According to HSE06@PBE, the (100) surface plane of BSbO4 [I-4, tetragonal] (4.8 Å film) has an ionisation energy of 7.50 eV.
According to WC, the neutral Ti vacancy (V_Ti) (site 1 of 2) in HfTi3O8 [C222, orthorhombic] (36-atom cell, from the pure elements) (remark: doubtful: it includes the strain energy of another functional's geometry) has an energy of formation of 15.61 eV.
At the DFT (PBE) level, the (010) surface plane of KLiAu2S2 [Amm2, orthorhombic] (14.7 Å film) (remark: doubtful: the cells may differ in a second way, such as a distortion that only some of them made, so their differences needn't come from the stated change) shows a surface formation energy of -0.03 J/m².
At the HSE06@PBE level, a sheet of alpha-GeSe (1 layer) shows a computed band gap of 1.52 eV. Measurements on GeSe (Pnma) find a band gap of 1.26 eV (nanostructure, 4 layers, diffuse reflectance).
At the PW91 level, the (001) surface plane of LiAlO2 [P4_12_12, tetragonal] (6.3 Å film) (remark: doubtful: it includes the strain energy of another functional's geometry) shows a surface formation energy of 1.78 J/m².
According to AM05, the (10-11) surface plane of Ba2N [R-3m, rhombohedral] (13.4 Å film) has an electronic DOS in a window of about ±0.2 eV centered on the Fermi energy of 0.440 states/eV per atom.
According to r2SCAN meta-GGA, O replacing N (O_N) (site 4 of 6) in InAl5N6 [P3m1, trigonal] (1 in 24) has a lattice constant a of 3.168 Å, a lattice constant c of 15.54 Å, an average distance from the impurity site to the 4 nearest atoms of 1.979 Å and a per-atom volume change ΔV/V0 of 0.496 %.
According to DFT (PBEsol), the (111) surface plane of Mn3Ge [Pm-3m, cubic] (4.1 Å film) has a surface formation energy of 1.95 J/m².
At the r2SCAN meta-GGA level, the (11-20) surface plane of MgIn2HfO6 [P-3m1, trigonal] (3.5 Å film) shows a mean nearest-neighbour (NN) spacing of 2.027 Å, a distance between the top and bottom atomic planes of the slab of 2.322 Å and a minimum distance between any two atoms of 2.007 Å.
At the DFT-LDA level, Te replacing I (Te_I) in a sheet of NbS2I2 (25% Te) (remark: doubtful) shows a work function Φ of 5.45 eV.
At the DFT (PBE) level, the (0001) surface plane of epsilon-Fe (5.7 Å film) (remark: doubtful) shows an electronic DOS in a window of about ±0.2 eV centered on the Fermi energy of 1.388 states/eV per atom.
At the PW91 level, the (101) surface plane of CuO [P4_2/mmc, tetragonal] (5.1 Å film) shows an electronic DOS in a window of about ±0.2 eV centered on the Fermi energy of 0.723 states/eV per atom.
At the DFT (PBEsol) level, Cd [I4/mmm] shows an electronic DOS in a window of about ±0.2 eV centered on the Fermi energy of 0.297 states/eV per atom and an average Fermi velocity of 14.64 10⁵ m/s.
At the PET-OMat-S (machine-learned potential) level, CdNiSe2 [R3m] shows an E_form of -0.27 eV atom⁻¹.
According to r2SCAN meta-GGA, the (11-20) surface plane of Li5Al4 [P-3m1, trigonal] (8.9 Å film) has a work function Φ of 3.98 eV.
According to r2SCAN meta-GGA, neutral antisite Ge on the Te sublattice (Ge_Te) (next to 3 Bi and 3 Ge) in a sheet of ScGeBiTe4 (28-atom cell) has a vertical distance between the top and bottom atoms of 10.67 Å, an average outward breathing displacement of the defect's nearest neighbours of -0.235 Å and a maximum displacement of a host atom from its unrelaxed position of 0.343 Å.
According to DFT (PBE), W substituting for Zr in HfZrN2 [P4/mmm] (1 in 8) has a lattice constant a of 3.216 Å, a lattice constant c of 4.550 Å, an average distance from the impurity site to the 6 nearest atoms of 2.264 Å and a per-atom volume change ΔV/V0 of -1.134 %.
At the TPSS level, wurtzite InAs [P63mc] (remark: doubtful: it includes the strain energy of another functional's geometry) shows an E_form of -0.20 eV atom⁻¹. In experiments on InAs (F-43m), the formation enthalpy is -58.6 kJ/mol (298 K).
According to HSE06 hybrid DFT, the (11-20) surface plane of Mg2SSe [P3m1, trigonal] (4.1 Å film) has an ionisation energy of 6.81 eV.
At the DFT (PBE) level, Lu substituting for Zr (8-fold site) in HfZr2TiO8 [I-4] (25% Lu) (remark: doubtful: the moment doesn't fit the electron count, so bands are partly filled on this k-mesh) shows a M_tot per cell of 0.853 μ_B and a maximum spin magnetic moment on a single atom of 0.058 μ_B.
According to DFT (PBEsol), the (100) surface plane of tapiolite FeTa2O6 (9.6 Å film) has a surface formation energy of 1.11 J/m².
At the r2SCAN+rVV10 level, Sn2SeS3 [P-3m1, trigonal] shows a V/N of 23.9 Å³/atom.
According to DFT (PBEsol), ZrPtSi [Pnma, orthorhombic] has a lattice constant a of 6.578 Å, a lattice constant b of 3.891 Å, a lattice constant c of 7.534 Å, a calculated density of 10.83 g/cc, a mean nearest-neighbour (NN) spacing of 2.564 Å and a minimum distance between any two atoms of 2.472 Å. Measurements on ZrPtSi (Pnma) find a = 6.597, b = 3.902, c = 7.539 Å (quoted from experiment, on the paper's own axes).
According to DFT (PBEsol), the (0001) surface of Lu2O3 [P-3m1] (5.6 Å film) (remark: doubtful) has a surface formation energy of 0.93 J/m².
At the HSEsol level, the (010) surface of MgZnO2 [C2/m] (7.5 Å film) shows an EA of 3.27 eV.
According to DFT (PBEsol), FePt3Ni2 [P4/mmm, tetragonal] has a magnetic moment per atom of 0.86 μ_B/atom.
At the DFT (PBE) level, Sc3In2N5 [C2/m, monoclinic] shows a V/N of 12.2 Å³/atom.
At the DFT (PBE) level, the (11-20) surface plane of YLuAsBi [R3m, rhombohedral] (8.4 Å film) (remark: doubtful) shows an electronic DOS in a window of about ±0.2 eV centered on the Fermi energy of 0.210 states/eV per atom.
At the r2SCAN+rVV10 level, a sheet of 2H-WS2 [P63/mmc] (3 layers) shows an EA of 4.01 eV. In experiments on WS2 (R3m), the electron affinity is 3.62 eV (film, 1 layer, inverse photoemission with UPS).
According to DFT (PBE), the (11-20) surface plane of ZrRuN2 [R-3m, rhombohedral] (9.9 Å film) has a work function Φ of 4.03 eV.
According to DFT (PBEsol), a neutral Cd vacancy (site 6 of 6) in Cd6SSe5 [P3m1] (36-atom cell) (remark: doubtful) has a M_tot per cell of 0.247 μ_B and a maximum spin magnetic moment on a single atom of 0.024 μ_B.
At the WC level, the (001) surface plane of NaCl-type AgCl (5.4 Å film) shows an ionisation energy of 5.73 eV. As measured, AgCl (Fm-3m) has an ionisation energy of 7.55 eV (UPS).